Calculations on Mg₃Rh₂Pd₂Pb(104) (P4/mmm) with DFT (r2SCAN) yield a workfunction of 4.17 eV.
Calculations on Ni13Pt8Si2B6 (Fm-3m) with DFT (r2SCAN) (remark: the magnetic order is undecided) yield a magnetic moment of 0.00 Bohr magnetons per atom.
Calculations on mercury(II) metavanadate (C2/m) with r2SCAN+U yield a volume per atom of 12.6 Å³ per atom. Measurements on HgV2O6 (Pbca) find a volume of 11.81 Å³/atom (diffraction).
With DFT (r2SCAN), we obtain for Hf₃Pt₂CuIn₂Sb (I4̄m2) a heat of formation of -0.75 eV per atom.